In experiments on GaP (F-43m) at ambient pressure, the volume is 20.24 Å³/atom (diffraction). Within GFN1-xTB (tight binding), hexagonal GaP (at 0.5 GPa) is found to have a volume of 22.4 Å3/atom.

Within r2SCAN, CaRh2GaSi in I4mm (at 15 GPa) is found to have a mean density of states in a window of roughly ±0.2 eV centred on E_F of 0.382 states/eV per atom.

Within BEEF-vdW, VMn3Ge2C2 in No. 156 is found to have a volume of 11.4 Å3/atom.

Within TM, KLiNb2O6 in R3 (remark: doubtful) is found to have a direction-averaged hole mass m_h (harmonic mean) of 2.406 mₑ.

ScAgCuCd in No. 216 was studied in r²SCAN+rVV10, where its volume equals 17.2 Å3/atom.

In the lab, SrWO4 (I41/a) shows a static permittivity of 7.9 (ceramic, microwave frequency). Within r²SCAN+D3(BJ), scheelite SrWO4 in No. 88 is found to have a static dielectric constant κ of 8.6.

BaTaNbO6 in No. 8 was studied in PBEsol, where its Debye temperature from elastic constants equals 353.0 K.

Within PET-OMAD-S (machine-learned potential), Si2CSn in No. 42 (-3% biaxial strain in the (010) plane) is found to have a strain energy per atom of 22.58 meV/atom and an average of the two in-plane principal stresses (tension taken as positive) of -6.861 GPa.

Within r2SCAN, CdGaSbTe in No. 160 is found to have a mass density of 5.623 g/cc, an average nearest-neighbor distance ⟨d_NN⟩ of 2.708 Å, a unit cell dimension a of 4.445 Å, a unit-cell parameter c of 22.34 Å and a Cd-site bond length averaged over the 4 nearest neighbours of 2.812 Å.

Within HSE06, MgCd5S6 in No. 8 is found to have an ω_max(Γ) of the simulation cell of 331.7 cm^-1 and a mixing enthalpy with respect to F-43m CdS and F-43m MgS of 0.624 meV/atom.

As measured, unstrained Ba (Im-3m) has a volume of 62.50 Å³/atom (5 K, diffraction). Within r2SCAN, bcc Ba (+1.5% biaxial strain in the (001) plane) is found to have a volume of 66.2 Å3/atom.

Within r2SCAN, Cd3Mg2Se2Te3 in R3m is found to have a volume of 31.9 Å3/atom.

CdSnP2 chalcopyrite (+6.75% shear strain between [001] and [100]) was studied in HSE06, where its lowest zone-center optical phonon frequency (negative if imaginary) equals 61.73 cm^-1.

AuGeSb in No. 156 was studied in r2SCAN, where its mean density of states in a window of roughly ±0.4 eV centred on E_F equals 0.440 states/eV per atom and its ω_max(Γ) of the simulation cell equals 141.3 cm^-1.

Sr2RuAlO6 in No. 225 was studied in PBEsol (remark: not the ground state), where its elastic constant C44 equals 112.1 GPa, its maximum local spin moment equals 1.299 Bohr magnetons, its Poisson's ratio (Hill) equals 0.251, its isotropic aggregate V_P equals 7.335 km s⁻¹, its transverse acoustic velocity v_T in polycrystalline form equals 4.231 km s⁻¹ and its Debye temperature from elastic constants equals 623.9 K.

Sc6In2GaS3 in No. 12 was studied in OFR2, where its volume equals 19.9 Å3/atom.

SrMgCu2Zn2 in No. 164 was studied in r²SCAN+SOC, where its formation energy per atom equals -0.17 eV atom⁻¹.

CuScSe2 in No. 122 was studied in SG4, where its G_Hill equals 5.38 GPa, its Young's modulus (Voigt–Reuss–Hill average) equals 15.70 GPa, its elastic constant C11 equals 72.54 GPa, its elastic constant C12 equals 58.04 GPa and its elastic constant C13 equals 63.30 GPa.

Pb3Si2C3 in Fmm2 was studied in PBEsol, where its mean density of states in a window of roughly ±0.2 eV centred on E_F equals 0.534 states/eV per atom.

Within WC, NbRhCo4 in No. 216 is found to have a net spin moment of 0.90 Bohr magnetons per atom.

CdAlSbTe in R3m was studied in PBEsol, where its formation energy per atom equals -0.24 eV atom⁻¹.

Within rev-vdW-DF2, YScAu2Ge2 in No. 156 (+1.6% biaxial strain in the (0001) plane) (remark: doubtful: the average over energy may be far from the value at the Fermi level itself, and can even change the other way) is found to have a mean density of states in a window of roughly ±0.2 eV centred on E_F of 0.248 states/eV per atom.

Mg4S2SeTe in C2/m was studied in r2SCAN (remark: doubtful), where its direction-averaged hole mass m_h (harmonic mean) equals 0.383 mₑ.

Rh2PdZn3 in No. 123 (at 4 GPa) was studied in BEEF-vdW, where its volume equals 13.9 Å3/atom.

Within r2SCAN, Sc2HfSnC in P4/mmm is found to have a volume of 18.3 Å3/atom.

Within PBEsol, stannite Cu2ZnSiTe4 (+1.5% uniaxial strain along [110]) is found to have a volume of 26.1 Å3/atom.

Within PBEsol, Zn8SeTe7 in No. 156 (remark: without LO-TO splitting) is found to have a top zone-centre optical mode of 222 cm^-1.

Within PBEsol, Sc3RuGa3Ge2 in No. 189 is found to have a mean density of states in a window of roughly ±0.2 eV centred on E_F of 0.299 states/eV per atom, a G_Hill of 67.23 GPa, a Young's modulus (Voigt–Reuss–Hill average) of 167.7 GPa, an elastic constant C11 of 180.2 GPa, an elastic constant C12 of 57.58 GPa and an elastic constant C13 of 82.28 GPa.

Within PBEsol, Ga2Al3Bi5 in I-4m2 is found to have an elastic constant C44 of 27.13 GPa, a Poisson's ratio (Hill) of 0.286, an isotropic aggregate V_P of 3.279 km s⁻¹, a transverse acoustic velocity v_T in polycrystalline form of 1.794 km s⁻¹ and a Debye temperature from elastic constants of 187.7 K.

Within PBEsol, WMoRuPt in Ama2 (on the lattice of NbMoRuPt) is found to have a mean density of states in a window of roughly ±0.2 eV centred on E_F of 0.755 states/eV per atom.

LiBeP in No. 194 was studied in PET-OMat-S (machine-learned potential), where its G_Hill equals 39.31 GPa, its Young's modulus (Voigt–Reuss–Hill average) equals 93.92 GPa, its elastic constant C11 equals 209.1 GPa, its elastic constant C12 equals 55.82 GPa, its elastic constant C13 equals 12.89 GPa and its elastic constant C33 equals 38.08 GPa.

Within HSE06, TaNiCo2Cu2 in No. 44 (remark: doubtful: the cell isn't fully relaxed) is found to have a formation energy per atom of 0.08 eV atom⁻¹.